Simulation summary

According to DFT (r2SCAN), hexagonal Y₄AgGa₃ (P6₃/mmc) has a net magnetic moment μ of 0.00 Bohr magnetons per atom.
At the DFT (r2SCAN) level, orthorhombic YFe₄Si₂ (Pnnm) shows a shear modulus of elasticity of 76 GPa and a tensile modulus of 192 GPa.
According to DFT (r2SCAN), rhombohedral BaCdPF (R-3m) has a ρ of 5.28 g/cm3, a ΔE vs. competing phases of 24 meV per atom and an E_coh per atom of 3.87 eV per atom.
According to DFT (r2SCAN), trigonal YIn₃N₄ (P-3m1) has a ρ of 6.57 g/cm3, a ΔE vs. competing phases of 60 meV per atom, an E_coh per atom of 4.31 eV per atom and a DOS(EF) of 0.17 per eV per atom.
At the DFT (r2SCAN) level, the hexagonal alumina(11-20) surface (P6₁) shows a specific surface energy of 1.59 J/m^2. Measurements on Al2O3 (phase not stated) find a mean surface energy of 0.905 J/m² (face).
According to HSEsol, tetragonal Cu₃AsS₄ (I-42m) has a cell volume per atom of 17.7 Å^3/atom. In experiments on Cu3AsS4 (Pmn21), the volume is 18.37 Å³/atom (diffraction).
According to DFT (r2SCAN), cubic Ru₂TaIn (Fm-3m) has a cell volume per atom of 15.8 Å^3/atom.
At the r2SCAN+U level, trigonal Ca₂TiF₆ (P-3m1) shows a calculated direct band gap of 2.65 eV.
According to DFT (r2SCAN), rhombohedral NdYSc₂O₆ (R3) (remark: 4f levels left out) has a calculated direct band gap of 4.96 eV.
At the DFT (r2SCAN) level, Ga2O3 (P63mc) shows a net magnetic moment μ of 0.00 Bohr magnetons per atom.
At the DFT (r2SCAN) level, Co2NbSi (Cm) shows a maximum local magnetic moment of 1.58 Bohr magnetons, a μ_0M_s of 0.00 T, a magnitude of the spin polarization at the Fermi level of 0.00 % and an E(lowest non-FM order) − E(FM) of -8 meV per magnetic atom.
At the r2SCAN+U level, monoclinic MnRhZrO₅ (P2₁/c) shows an enthalpy of formation of -2.34 eV per atom.
At the DFT (r2SCAN) level, orthorhombic calcium niobium oxynitride (Pmc2₁) shows a cell volume per atom of 12.4 Å^3/atom.
According to DFT (r2SCAN), tetragonal V₃FeCoPd₂Zn (P4mm) (remark: the magnetic order is undecided) has a maximum local magnetic moment of 2.12 Bohr magnetons, a μ_0M_s of 0.00 T and a magnitude of the spin polarization at the Fermi level of 0.00 %.
According to DFT (r2SCAN), the (110) surface of ZrO2 (C2/m) has a specific surface energy of 0.91 J/m^2. Experimentally, ZrO2 (amorphous) has a mean surface energy of 0.7 J/m² (surface enthalpy, derived from experimental data).
At the DFT (r2SCAN) level, Cu2MoO5 (I41/a) shows a bulk modulus B of 103 GPa.
According to r2SCAN+U, CuCoO2 (Pca21) has an energy gain ΔE of the lowest spin order identified, collinear or noncollinear, vs. the candidate's own order of 0.0 meV per magnetic atom, a noncollinear stabilization energy with the crystal structure held fixed of 0.0 meV per magnetic atom, an energy gain of noncollinear order over the lowest collinear state of 0.0 meV per magnetic atom, an E(lowest coplanar or collinear) − E(noncoplanar) of 0.0 meV per magnetic atom, an energy of the FM state above the lowest magnetic order (collinear or noncollinear) of 132 meV per magnetic atom and a magnetisation with non-collinear order allowed of 0.00 T.
At the DFT (r2SCAN) level, NaMnO2 (C2/c) shows a maximum local magnetic moment of 3.23 Bohr magnetons, a μ_0M_s of 0.00 T and an E(lowest non-FM order) − E(FM) of -40 meV per magnetic atom. In experiments on NaMnO2 (C2/m), the ordered moment is 2.92 μB (for Mn, neutron powder diffraction).
According to hybrid DFT (HSE06), CsFeO2 (P213) has a net magnetic moment μ of 0.00 Bohr magnetons per atom.
According to r2SCAN+rVV10, the orthorhombic CaPbSnGeTe₄(010) surface (Pmmm) has a specific surface energy of 0.36 J/m^2.
According to DFT (r2SCAN), hexagonal CoPd₆PtSi₄ (P-62m) (remark: the magnetic order is undecided) has a maximum local magnetic moment of 1.65 Bohr magnetons, a μ_0M_s of 0.03 T, a magnitude of the spin polarization at the Fermi level of 3 % and an E(lowest non-FM order) − E(FM) of -7 meV per magnetic atom.
According to hybrid DFT (HSE06), VO (Cmcm) has a cell volume per atom of 9.9 Å^3/atom. Experiment gives VO (Fm-3m) a volume of 8.74 Å³/atom (diffraction).
At the DFT (r2SCAN) level, triclinic V₂Cr₃Si (P-1) shows a ρ of 6.32 g/cm3, a ΔE vs. competing phases of 81 meV per atom, an E_coh per atom of 4.29 eV per atom and a DOS(EF) of 0.47 per eV per atom.
According to DFT (r2SCAN), monoclinic Zn₄BeO₅ (Cc) has a ρ of 5.49 g/cm3, a ΔE vs. competing phases of 31 meV per atom and an E_coh per atom of 4.26 eV per atom.
At the DFT (r2SCAN) level, tetragonal W₄B (P-4m2) shows a net magnetic moment μ of 0.00 Bohr magnetons per atom.
According to r2SCAN+U+rVV10, orthorhombic Pb₂TiO₄ (Cmc2₁) (NM calculation) has a cell volume per atom of 14.6 Å^3/atom.
According to DFT (PBEsol), orthorhombic TiGe (Pnma) has a cell volume per atom of 15.6 Å^3/atom.
At the r2SCAN+U+rVV10 level, V2O5 (P21/m) shows a shear modulus of elasticity of 24 GPa and a tensile modulus of 61 GPa.
At the DFT (r2SCAN) level, Be2Sb2O7 (P-1) shows an enthalpy of formation of -2.01 eV per atom.
At the DFT (r2SCAN) level, Ba2Cu2Se3 (Imm2) shows a net magnetic moment μ of 0.00 Bohr magnetons per atom.
According to r2SCAN+U, monoclinic Fe₂ScO₂F₅ (P2₁/c) has a ρ of 3.87 g/cm3 and a ΔE vs. competing phases of 58 meV per atom.
According to DFT (r2SCAN), MoSi2 (Fddd) has a calculated band gap of 0.00 eV.